{"formula": "MoCr8", "sg": "I4/mmm", "xc": "PET-OMat-S (machine-learned potential)", "cell volume per atom [Å³/atom]": 12.1}
{"formula": "SrMg2La", "sg": "P4/mmm", "xc": "HSE06", "remark": "doubtful", "mean Fermi velocity ⟨v_F⟩ [10⁵ m/s]": 3.348}
{"formula": "Al2PAs", "sg": "R-3m", "xc": "r²SCAN", "formation energy per atom [eV/atom]": -0.36}
{"formula": "BaCaNb2B8", "sg": "Immm", "xc": "PET-MAD-S 1.6 (machine-learned potential)", "polycrystalline transverse sound velocity [km s⁻¹]": 5.198, "elastic-constant Debye temperature T_D [K]": 760.1}
{"formula": "LaYSc2Ge2O10", "sg": "C2", "xc": "r2SCAN+D3(BJ)-ATM", "average electron effective mass [m_0]": 0.49}
{"formula": "BaAg2GeSSe3", "sg": "P1", "case": "uniaxial [100] strain of -1%", "xc": "evGW0@r2SCAN", "calculated electronic band gap [eV]": 1.35}
{"formula": "AlB3P2As2", "sg": "P3m1", "xc": "r²SCAN", "cell volume per atom [Å³/atom]": 14.6}
{"formula": "ZnGaSn", "sg": "Fmmm", "xc": "r²SCAN", "electronic density of states near the Fermi level (within about 0.2 eV) [states/eV per atom]": 0.363, "isotropically averaged Drude plasma energy [eV]": 9.290, "product of resistivity and electron mean free path, averaged over directions [10⁻¹⁶ Ω m²]": 7.928}
{"formula": "CaC2-type barium peroxide", "xc": "LDA", "calculated electronic band gap [eV]": 2.04}
{"formula": "GeBi4STe6", "sg": "P-3m1", "xc": "optPBE-vdW", "calculated direct band gap [eV]": 0.475}
{"formula": "OsO2", "sg": "P42/mnm", "case": "+3.6% shear strain between [110] and [001]", "xc": "r²SCAN", "resistivity ρ at 300 K [μΩ·cm]": 20.3, "experiment": "unstrained OsO2 (P42/mnm): resistivity = 15 μΩ cm (295 K)"}
{"formula": "HfNb3P2", "sg": "I4mm", "xc": "r2SCAN+SOC", "formation energy per atom [eV/atom]": -0.87}
{"formula": "TiMo3CN", "sg": "Imm2", "xc": "vdW-DF-cx", "remark": "doubtful: it includes the strain energy of another functional's geometry", "formation energy per atom [eV/atom]": -0.60}
{"formula": "NiAs-type scandium monotelluride", "sg": "P6_3/mmc", "case": "(11-20) plane strained biaxially by -2%", "xc": "HISS", "electronic density of states near the Fermi level (within about 0.2 eV) [states/eV per atom]": 0.438, "E_strain [meV atom⁻¹]": 8.181, "avg. in-plane stress (+ = tension) [GPa]": -2.648}
{"formula": "MgZn2O3", "sg": "P3m1", "xc": "rSCAN", "average electron effective mass [m_0]": 0.25}
{"formula": "ScInGaAl3P6", "sg": "P3", "xc": "r²SCAN", "calculated electronic band gap [eV]": 2.03}
{"formula": "Al2AsPSe8", "sg": "C2", "xc": "rVV10", "average nearest-neighbor distance at the 6-coordinate Al site [Å]": 2.747}
{"formula": "BeZnTe2", "sg": "Pmn2_1", "xc": "r²SCAN", "average electron effective mass [m_0]": 0.39}
{"formula": "WMo3", "sg": "Immm", "xc": "r²SCAN", "resistivity ρ at 300 K [μΩ·cm]": 5.6}
{"formula": "Be4MgSe4Te", "sg": "Imm2", "xc": "HSE06", "calculated electronic band gap [eV]": 2.04}
{"formula": "SrCaCd2", "sg": "Amm2", "xc": "vdW-DF-cx", "remark": "doubtful: it includes the strain energy of another functional's geometry", "formation energy per atom [eV/atom]": -0.30}
{"formula": "Ti3NbNi2", "sg": "Fmm2", "xc": "PBEsol", "bulk modulus K [GPa]": 167}
{"formula": "Ga4SiGe3O14", "sg": "R-3m", "xc": "SCAN+rVV10", "remark": "doubtful: it includes the strain energy of another functional's geometry", "formation energy per atom [eV/atom]": -1.97}
{"formula": "Al4NP3", "sg": "P-4m2", "case": "fixed Ga4NP3 cell", "xc": "evGW@r2SCAN", "calculated electronic band gap [eV]": 2.24}